First-principles data

According to PET-OMat-S (machine-learned potential), cubic MnPtNi$_{6}$ (Fm$\bar{3}$m) has a lowest optical-branch frequency at the BZ center (negative for an imaginary mode) of 103.8 1/cm. According to PET-OMat-S (machine-learned potential), BaSnS2 (R-3m) (on the lattice of PbSnS2) has a bulk modulus K of 81 GPa. At the DFT-PBE level, tetragonal Sc$_{2}$O$_{2}$Te (I4/mmm) (uniaxial ε_[001] = +2%, ε$_{⊥}$ = 0) shows an E$_{strain}$ of 2.702 meV per atom and a uniaxial normal stress (compression negative) of 2.722 GPa. According to MACE-MPA-0 (machine-learned potential), monoclinic Zr$_{3}$NiSi$_{4}$ (Pm) (remark: without LO-TO splitting) has a highest Γ-point phonon frequency of 391 1/cm. According to SCAN, cubic CdV$_{2}$Se$_{4}$ (Fd$\bar{3}$m) (with the lattice vectors of CdCr$_{2}$Se$_{4}$) has a D(E) averaged from about 0.4 eV below to about 0.4 eV above E$_{F}$ of 0.695 states/eV per atom, a spin polarisation of the electronic states near the Fermi level of 97.65 % and a maximum site-projected spin moment of 2.017 μ_B. At the DFT-PBEsol level, tetragonal Au$_{2}$ZnO$_{4}$ (I4$_{1}$/amd) shows a volumetric mass density of 8.789 g/cm³, an average distance from each atom to its closest neighbor of 1.961 angstrom, an a of 5.829 angstrom and a mean distance d$_{avg}$ of the 4 nearest atoms from the Au site of 1.995 angstrom. According to DFT-PBE, monoclinic Hf$_{4}$CN (P2/c) has a mean distance d$_{avg}$ of the 3 nearest atoms from the Hf site of 2.255 angstrom. According to DFT (LDA), a two-dimensional crystal of SnSe$_{2}$ (with the lattice vectors of WSe$_{2}$) has an average distance from each atom to its closest neighbor of 2.579 angstrom, a z$_{max}$ − z$_{min}$ of the atomic positions of 3.572 angstrom and a mean distance d$_{avg}$ of the 8 nearest atoms from the Sn site of 2.765 angstrom. According to LAK, cubic perovskite SrHfS$_{3}$ has a volume per atom of 24.8 Å³/atom. According to PET-OMat-S (machine-learned potential), trigonal Fe$_{2}$Co$_{7}$Mn (P3m1) has a volume per atom of 10.7 Å³/atom. According to RPBE, PbSi5Ge6 (P3m1) (+1% uniaxial strain along [0001]) has a volume per atom of 24.8 Å³/atom. At the DFT-PBEsol level, a two-dimensional crystal of Si$_{2}$AsP (biaxially strained in plane by -1%) shows a VBM depth below vacuum of 5.60 eV. At the r²SCAN+D3(BJ) level, CdI2-type TiTe$_{2}$ (biaxial ε$_{∥}$ = -1.6%, (0001) plane) shows an a of 3.718 angstrom, a c-axis length of 6.636 angstrom, a volumetric mass density of 6.333 g/cm³, an average distance from each atom to its closest neighbor of 2.752 angstrom, a shortest Ti nearest-neighbour distance of 2.752 angstrom and a maximum first-shell bond length around titanium of 2.752 angstrom. As measured, unstrained TiTe2 (CdI2 type, P-3m1) has a = 3.764 Å (X-ray diffraction) and a density of 6.26 g/cm³ (X-ray diffraction). At the PET-OMat-S (machine-learned potential) level, tetragonal YRu$_{4}$Al$_{8}$ (I4/mmm) shows a volume per atom of 16.0 Å³/atom. At the PET-OMat-S (machine-learned potential) level, tetragonal CoPtCuNi (P4mm) shows a second-order elastic constant C$_{44}$ of 118.6 GPa, a ν (Hill average) of 0.302, a v$_{L}$ (polycrystal) of 4.868 km s⁻¹, a transverse wave speed c$_{T}$ in a polycrystalline solid of 2.592 km s⁻¹ and an elastic-constant Debye temperature T$_{D}$ of 372.6 K. According to rev-vdW-DF2, moschelite (HgI) (I4/mmm) (pressure: 2 GPa) has a CBM effective mass of 0.15 m₀. According to GW (G0W0 from PBE), 2H-PbI$_{2}$ has a computed direct band gap of 3.070 eV. In experiments on it, the band gap is 2.57 eV (hexagonal). According to PBE+D3(BJ), trigonal ZrTiSe$_{4}$ (P$\bar{3}$m1) has a volume per atom of 22.4 Å³/atom. In the lab, ZrTiSe4 (P2/m) shows a volume of 23.13 Å³/atom (diffraction). According to DFT-r2SCAN, monoclinic MnFe$_{2}$Ni$_{3}$ (C2/m) (biaxial ε$_{∥}$ = -0.5%, (100) plane) has a magnetization M of 1.82 μ_B/atom. At the MEAM (force field) level, NiAl7 (I4/mmm) (+2.4% biaxial strain in the (001) plane) shows a lowest optical-branch frequency at the BZ center (negative for an imaginary mode) of 125.5 1/cm. According to DFT-PBE, monoclinic K$_{2}$Li$_{3}$GaO$_{4}$ (P2$_{1}$/c) (biaxial ε$_{∥}$ = +0.8%, (001) plane) has an E$_{strain}$ of 0.350 meV per atom and a ⟨σ$_{∥}$⟩ (tension positive) of 0.761 GPa. At the DFT-PBE level, rhombohedral Ga$_{3}$AlN$_{4}$ (R3m) shows a volume per atom of 11.6 Å³/atom. At the DFT-PBE level, orthorhombic CdZn$_{3}$ (Pmm2) (uniaxially strained by +1.6% along [010]) shows a volume per atom of 17.3 Å³/atom. According to DFT-PBEsol, orthorhombic perovskite BaTiO$_{3}$ (biaxial ε$_{∥}$ = -2.4%, (001) plane) has an a of 3.866 angstrom, a lattice parameter b of 5.547 angstrom, a c-axis length of 5.788 angstrom, a volumetric mass density of 6.239 g/cm³, an average distance from each atom to its closest neighbor of 2.057 angstrom and a shortest O nearest-neighbour distance of 1.866 angstrom. When BaTiO3 (Amm2) is measured, a = 3.99, b = 5.669, c = 5.682 Å (diffraction, on the paper's own axes). When unstrained BaTiO3 (tetragonal, P4mm) is measured, the density is 6000 kg/m³. According to DFT-PBEsol, CoPd (Cmmm) has a magnetization M of 1.08 μ_B/atom. When CoPd (Fm-3m) is measured, the saturation moment per atom is 1.16 μB (extrapolated to 0 K and infinite field, magnetic induction). At the SCAN level, NaS (P63/mmc) (at 6 GPa) shows a computed VBM–CBM gap of 1.75 eV. At the DFT-PBE level, Hf2Ti3VN6 (Cm) shows a D(E) averaged from about 0.4 eV below to about 0.4 eV above E$_{F}$ of 0.409 states/eV per atom. According to r²SCAN+D3(BJ), ferroelectric LiNbO$_{3}$ (R3c) (uniaxially strained by -2% along [1$\bar{1}$00]) has an orientationally averaged effective hole mass (harmonic average) of 1.891 m₀. According to DFT-PBE, MgAu2SnSe4 (C2/m) has a mean distance d$_{avg}$ of the 6 nearest atoms from the Au site of 2.972 angstrom. According to SevenNet-0 (machine-learned potential), orthorhombic CdMg$_{3}$S$_{2}$Te$_{2}$ (Cmm2) has a lowest optical-branch frequency at the BZ center (negative for an imaginary mode) of 51.92 1/cm. At the DFT-PBEsol level, trigonal Zn$_{2}$SeS (P3m1) (uniaxially strained by -1% along [11$\bar{2}$0]) shows a mean transverse normal strain of 0.291 %. At the LAK level, tetragonal SnHfO$_{4}$ (P$\bar{4}$2$_{1}$m) shows a CBM effective mass of 0.42 m₀.